TiV2Ni9 in P4/mmm by DFT (r2SCAN) → formation energy from the elements -0.25 eV per atom
tetragonal VMo₁₄Cr in P4/mmm, tetragonal by DFT (r2SCAN) → shortest Mo–Cr distance 2.69 Å, shortest Mo–Mo bond length 2.69 Å, shortest V–Mo distance 2.70 Å
trigonal ScAg₃Zn₈ in P3m1, trigonal by DFT (r2SCAN) → V/N 15.4 A^3/atom
rhombohedral NaTl₃MnCl₆ in R3̄c, rhombohedral by r²SCAN+U+rVV10 → conduction-band density-of-states effective mass 1.4 m_0, N_C (300 K) 4.1e+19 per cm³, energy of the next same-spin conduction band above the lowest conduction band 0.20 eV, hole eff. mass 3.6 m_0, hole density-of-states effective mass 5.9 m_0, hole effective density of states (Nv) at 300 K 3.6e+20 per cm³
cubic Ba₂NiReO₆ in Fm3̄m, cubic by r²SCAN+U → average Bader volume of Ba 20.7 Å³, average Bader volume of Ni 8.8 Å³, average Bader volume of Re 9.2 Å³, average Bader volume of O 11.9 Å³
monoclinic Zr₆P₂N in C2/m, monoclinic by DFT (r2SCAN) → elastic constant C44 101 GPa, elastic constant C55 81.6 GPa, elastic constant C66 99.0 GPa, elastic constant C15 4.9 GPa, elastic constant C25 -1.3 GPa, elastic constant C35 -5.1 GPa
Ba2Pd6ZnAs in C2/m by DFT (r2SCAN) → absorptive part of the interband relative permittivity at 0.5 eV 18, absorptive part of the interband relative permittivity at 0.75 eV 19, absorptive part of the interband relative permittivity at 1 eV 23, absorptive part of the interband relative permittivity at 1.25 eV 26, absorptive part of the interband relative permittivity at 1.5 eV 20, absorptive part of the interband relative permittivity at 2 eV 19
rhombohedral KOsCl₆ in R3̄, rhombohedral by r²SCAN+rVV10 → theoretical energy band gap 1.19 eV
orthorhombic Ir₆Zn₅Sn in Immm, orthorhombic by DFT (r2SCAN) → formation energy from the elements -0.21 eV per atom
tetragonal Cs₂AtBr₇ in I4/mmm, tetragonal by r²SCAN+rVV10 → conduction-band effective mass parallel to the ab plane 1.8 m_0, electron m* (∥ c) 0.14 m_0
rhombohedral SrMg₂Zn₂Ga₂ in R3̄m, rhombohedral by DFT (r2SCAN) → bare plasma frequency ω_pl 4.34 eV, rms electron group velocity at E_F 7.93 ×10⁵ m/s, electrical resistivity times electron MFP 21.6 ×10⁻¹⁶ Ω m², minimum unscreened plasma frequency 3.01 eV, highest plasma frequency ω_p in any direction 4.87 eV, ρ × λ (best axis) 18.1 ×10⁻¹⁶ Ω m²
hexagonal RbScO₂ in P6₃/mmc, hexagonal by r²SCAN+SOC → VB spin splitting 0.00 meV, valence-band spin-splitting constant 0.00 eV Å, magnitude of the conduction-band spin splitting 0.00 meV, spin-splitting strength α in the conduction band 0.00 eV Å
orthorhombic Hg₂(HF₂)F₃ in Cmcm, orthorhombic by DFT (r2SCAN) → energy above the hull (EAH) 101 meV per atom, cohesive energy 2.48 eV per atom, density ρ 5.76 g/cm3, formation energy per atom including spin-orbit coupling -1.507 eV per atom
rhombohedral Ta₂Mn₃Co in R3̄m, rhombohedral by r²SCAN+SOC → magnetocrystalline anisotropy energy per unit volume 9.32 MJ/m³, magnetic anisotropy energy (MAE) 1.2 meV per magnetic atom, anisotropy field B_a 22 T, magnetic hardness parameter κ 3.23, upper bound on (BH)_max 223 kJ/m³, spin magnetisation 1.06 T
Ho2O2(CN2) in P-3m1 by GW (G0W0 from r²SCAN) (remark: 4f levels left out) → theoretical smallest valence-to-conduction band separation at the same k-point 5.99 eV, quasiparticle renormalization factor Z at the VBM 0.79, quasiparticle weight at the conduction band minimum 0.86
trigonal Ba₂FeTiO₆ in P3m1, trigonal by hybrid DFT (HSE06) → theoretical energy band gap 0.00 eV
monoclinic Zn₇Al₅ in C2/m, monoclinic by DFT (r2SCAN) → elastic constant C11 130 GPa, elastic constant C12 50.1 GPa, elastic constant C13 58.2 GPa, elastic constant C22 131 GPa, elastic constant C23 69.8 GPa, elastic constant C33 87.8 GPa
monoclinic ZnMnAl₄Se₈ in C2, monoclinic by DFT (r2SCAN) → logarithmic volume derivative of the magnetic moment 0.04, B 41.8 GPa
Li2ZnGeS4 in Pna21 by DFT (r2SCAN) → modulus of rigidity 21.9 GPa, Young's modulus E 56.5 GPa, Poisson ratio 0.29, density ρ 2.90 g/cm3, B 45.4 GPa, A^U 0.24; vs experiment: Li2ZnGeS4 (α, orthorhombic): density = 2.922 g/cm³ (calculated from X-ray cell)
K6O3Cl in P21/m by r²SCAN+rVV10 → V/N 23.0 A^3/atom
orthorhombic Hf₂Co₂Sn in Cmmm, orthorhombic by DFT (r2SCAN) → unsigned quadrupole coupling constant (QCC) of Co 78.2 MHz, position of the highest-frequency peak in the cobalt NQR spectrum 16.6 MHz, principal EFG component V_zz at the Sn site -22.2 ×10²¹ V/m², EFG asymmetry parameter η at the Sn site 0.66
monoclinic La₄ZnSe₂S in P2/m, monoclinic by r²SCAN+rVV10 → orbital-resolved DOS at E_F for La 5d (eV⁻¹ per La atom) 0.66, orbital-resolved DOS at E_F for La 4f (eV⁻¹ per La atom) 0.10, orbital-resolved DOS at E_F for Zn 3d (eV⁻¹ per Zn atom) 0.010, orbital-resolved DOS at E_F for Se 4p (eV⁻¹ per Se atom) 0.089, orbital-resolved DOS at E_F for S 3p (eV⁻¹ per S atom) 0.031
AgZnPS4 in Pna21 by hybrid DFT (HSE06) → theoretical smallest valence-to-conduction band separation at the same k-point 3.47 eV, theoretical energy gap including spin-orbit interaction 3.39 eV; vs experiment: optical gap = 2.76 eV (at an unstated temperature), band gap = 2.76 eV (powder, optical gap)
CrPd9Sb2 in P4/mmm by DFT (r2SCAN) → average Bader volume of Cr 11.2 Å³, average Bader volume of Pd 16.0 Å³, average Bader volume of Sb 16.9 Å³
monoclinic C₆H₁₆Cl₂N₂O₃ in P2₁, monoclinic by r²SCAN+rVV10 → electron band mass 19.00 m_0
Fr2AmO3 in Cmc21 by r²SCAN shifted to the HSE06 gap → theoretical onset–gap separation (E_onset − E_gap) 0.00 eV, direct absorption onset at α = 10 μm⁻¹ 2.68 eV, absorption coefficient at 589 nm from direct transitions 3.4 per μm, η_max of an ideal 0.5 μm thick solar cell (direct transitions only) 18.6 %
Na3Sr2PaSe6 in C2/m by r²SCAN+rVV10 → average Bader volume of Na 9.9 Å³, average Bader volume of Sr 19.1 Å³, average Bader volume of Pa 20.0 Å³, average Bader volume of Se 40.1 Å³
tetragonal Y₂ScIn₃ in P4/mmm, tetragonal by DFT (r2SCAN) → formation energy from the elements -0.57 eV per atom
TmCuB5O10 in Ibam by DFT (r2SCAN) → electron band mass 45.00 m_0
orthorhombic La₃Ru₂Cu₂Ge₄ in Immm, orthorhombic by DFT (r2SCAN) → bare plasma frequency ω_pl 2.61 eV, rms electron group velocity at E_F 3.52 ×10⁵ m/s, electrical resistivity times electron MFP 26.9 ×10⁻¹⁶ Ω m², minimum unscreened plasma frequency 2.42 eV, highest plasma frequency ω_p in any direction 2.72 eV, ρ × λ (best axis) 23.2 ×10⁻¹⁶ Ω m²
orthorhombic Rb₂BeGeO₄ in Fddd, orthorhombic by DFT (r2SCAN) → hole effective mass along the a axis 2.3 m_0, m_h* along b 11 m_0
BaPtSn in P213 by DFT (r2SCAN) → modulus of rigidity 17.7 GPa, Young's modulus E 48.0 GPa, Poisson ratio 0.36, density ρ 8.20 g/cm3, B 57.4 GPa, A^U 0.05